Simulation summary

Compound & Symmetry & Method & Remark & Atomic volume [Å^3/atom] & expt. \\
\hline
orthorhombic Ba4SeTe3 & Cmmm & PBEsol+D3(BJ) & - & 39 & - \\
Ta3MoIr8Co4 & Cm & MACE-MPA-0 (machine-learned potential) & - & 14 & - \\
tetragonal Ti2Ni12AlGa & I4/mmm & PET-OMat-S (machine-learned potential) & - & 11 & - \\
monoclinic BiSBr & P2_1/m & rVV10 & - & 31 & BiSBr (Pnma): volume 26.00 Å³/atom (diffraction) \\
tetragonal Y3Te2Se & I4/mmm & SevenNet-0 (machine-learned potential) & - & 28 & - \\
orthorhombic LaScC & Pmmn & PET-OMat-S (machine-learned potential) & - & 23 & - \\
monoclinic Ga4Al2In2TeSe3S4 & Cm & rev-vdW-DF2 & - & 25 & - \\
monoclinic CsHgBrCl2 & P2_1/m & DFT-HSE06 & doubtful: it relaxed to a cell whose proportions differ from the given one's by over 8% & 43 & - \\
rhombohedral Ir4Co & R-3m & DFT-r2SCAN & - & 14 & - \\
rhombohedral La2Co & R-3m & SOGGA & - & 27 & - \\
monoclinic Sc4AsTe2Se2 & C2/m & DFT-HSE06 & - & 24 & - \\
tetragonal Ca2Ir2GaGe & P4mm & MACE-MPA-0 (machine-learned potential) & - & 21 & - \\
tetragonal Nb3VIr4 & I4/mmm & PET-OMAD-S (machine-learned potential) & - & 15 & - \\
tetragonal Hf2PdAu3 & P4mm & DFT-PBEsol & - & 18 & - \\
cubic double perovskite Sr2NiMoO6 & - & AM05 & - & 12 & Sr2NiMoO6 (I4/m): volume 12.16 Å³/atom (diffraction) \\
orthorhombic Ag2SnTe3 & Cmc2_1 & DFT-PBEsol & - & 32 & - \\